Calculated properties

[r2SCAN] TiNb3N4 (Pm-3m, #221): bulk modulus = 319 GPa
[r2SCAN] Ba4SrSn5O15 (P4/mmm): bulk modulus = 160 GPa
[r2SCAN] V2Ga5 (P4/mbm, #127): bulk modulus = 107 GPa
[r²SCAN+U+rVV10] GdV2O4 (Fddd, #70): bulk modulus = 180 GPa
[r²SCAN+D4] Sb8Te3 (R-3m): bulk modulus = 33 GPa
[r²SCAN+rVV10] CsGaSe2-mC16 (C2/c): bulk modulus = 17 GPa
[r2SCAN] ikunolite (Bi4S3) (R-3m): bulk modulus = 23 GPa
[r2SCAN] CuAu II: bulk modulus = 158 GPa; vs experiment: CuAu (alloy, Fm-3m): bulk modulus 163 GPa ((C11+2C12)/3 from measured elastic constants)
[r2SCAN] TaCo6Al5 (Cmmm, #65): bulk modulus = 184 GPa
[r2SCAN] Bi8CuSi7O28 (P1, #1): bulk modulus = 71 GPa
[r²SCAN+U] Gd2FeSbO7 (Imma): bulk modulus = 185 GPa
[r2SCAN] LuTiTaO6 (P21/c, #14): bulk modulus = 167 GPa
[r2SCAN] LaNb8O14 (Pbam, #55): bulk modulus = 202 GPa
[r2SCAN] BaSrSiS4 (P21/c): bulk modulus = 40 GPa
[PBEsol] TaPd (P4/nmm, #129): bulk modulus = 227 GPa
[r²SCAN+U] NiPt3O6 (Cmmm, #65): bulk modulus = 222 GPa